Within GFN1-xTB (tight binding), β-Ti is found to have an atomic volume of 17.8 Å3/atom. In experiments on it, the volume is 17.68 Å³/atom (298 K, diffraction).
VS2 in P-3m1, #164 was studied in PBE+D3(BJ), where its (ρλ)_ab equals 9.916 10⁻¹⁶ Ω m² and its (ρλ)_c equals 22.54 10⁻¹⁶ Ω m².
BiScAl2O6 in I-42m (at 2 GPa) was studied in DFT (PBEsol), where its relative volume change equals -0.958 %.
Within DFT (LDA), ordered Cd0.8Zn0.2Se in Imm2, #44 is found to have a harmonic mean of the directional hole effective masses of 0.096 m₀.
Within PET-OMat-S (machine-learned potential), TiAl in Pmmm, #47 (atomic ordering with Pmmm symmetry) is found to have a heat of formation of -0.22 eV atom⁻¹. Experiment gives TiAl (P4/mmm) a formation enthalpy of -72.81 kJ/mol.
ScInAlN3 in I4mm, #107 was studied in DFT (PBEsol) (remark: without LO-TO splitting), where its top zone-centre optical mode equals 705 cm⁻¹.
Within PBE+D3(BJ), ordered In0.125Ga0.875Se in P3m1, #156 (under biaxial strain of -4.5% in the (0001) plane) is found to have a computed minimum direct band gap of 1.468 eV.
BaCdF4 in R-3m, #166 was studied in DFT (PBEsol), where its arithmetic mean of the Voigt and Reuss shear moduli equals 14.69 GPa, its Hill-averaged Young's modulus equals 41.52 GPa, its elastic stiffness constant C11 equals 89.19 GPa, its elastic stiffness constant C12 equals 76.41 GPa and its elastic stiffness constant C13 equals 66.26 GPa.
LaMnAu2 in P4/mmm was studied in PET-OMat-S (machine-learned potential), where its arithmetic mean of the Voigt and Reuss shear moduli equals 21.66 GPa, its Hill-averaged Young's modulus equals 59.43 GPa, its elastic stiffness constant C11 equals 81.44 GPa, its elastic stiffness constant C12 equals 65.88 GPa, its elastic stiffness constant C13 equals 73.41 GPa and its elastic stiffness constant C33 equals 141.7 GPa.
Within PBE+D3(BJ), ReSSe in P3m1, #156 (constrained to the WSSe lattice) is found to have an average nearest-neighbor distance of 2.450 angstrom and an average distance from the Re site to its 6 nearest neighbors of 2.470 angstrom.
LaYO3 in P3m1 was studied in SevenNet-0 (machine-learned potential), where its elastic stiffness constant C11 equals 194.4 GPa, its elastic stiffness constant C12 equals 133.4 GPa, its elastic stiffness constant C13 equals 79.68 GPa, its elastic stiffness constant C33 equals 146.0 GPa and its elastic stiffness constant C44 equals 54.48 GPa.
Ta2AuCu in Pmmm, #47 was studied in DFT (PBE), where its atomic volume equals 16.5 Å3/atom.
Within DFT (PBEsol), Li2FeO3 in Cmc21, #36 is found to have a heat of formation of -1.65 eV atom⁻¹.
Within PBEsol0, ordered InSe0.75S0.25 in P3m1, #156 is found to have a computed minimum direct band gap of 1.705 eV.
FePdPt2 in Pmmm, #47 was studied in DFT (PBEsol), where its atomic volume equals 14.2 Å3/atom.
Within DFT (PBEsol), In2AlN2As in P3m1, #156 is found to have a lowest optical phonon frequency at Γ (imaginary shown as negative) of 24.36 cm⁻¹.
Within DFT (PBE), Pb2ZrSnO6 in Amm2 (-2.25% biaxial strain in the (100) plane) is found to have a harmonic mean of the directional hole effective masses of 0.532 m₀.
WTiSe2Te2 in P-6m2, #187 was studied in PBE+D3(BJ), where its density ρ equals 7.952 g/cm^3, its average nearest-neighbor distance equals 2.644 angstrom, its a equals 3.479 angstrom, its c equals 12.84 angstrom and its average distance from the Ti site to its 6 nearest neighbors equals 2.567 angstrom.
Within Tersoff (force field), 4H-SiC (-1% strain applied along the [11-20] axis) is found to have an energy difference ΔE with respect to the unstrained lattice of 1.462 meV/atom and an axial stress under uniaxial loading (tensile positive) of -4.525 GPa.
WHfS3Se in P3m1, #156 (constrained to the WTiS3Se lattice) was studied in r2SCAN+rVV10, where its electronic DOS in a window of about ±0.2 eV centered on the Fermi energy equals 0.213 states/eV per atom.
Ga2AlBSb4 in Cm was studied in MACE-MPA-0 (machine-learned potential), where its lowest optical phonon frequency at Γ (imaginary shown as negative) equals 49.77 cm⁻¹.
Within GFN1-xTB (tight binding), ordered W0.25Mo0.75S2 in Pmm2, #25 (under biaxial strain of +0.75% in the (010) plane) (remark: doubtful: it relaxed to a cell whose proportions differ from the given one's by over 8%) is found to have an atomic volume of 17.8 Å3/atom.
C40 TaSi2 in P6422, #181 was studied in PW91 (remark: doubtful: it includes the strain energy of another functional's geometry), where its E − E(P6222) equals -0.04 meV/atom.
Within HSE06@PBE, ordered MoSe0.25S1.75 in Cm, #8 is found to have a computed Eg of 1.22 eV.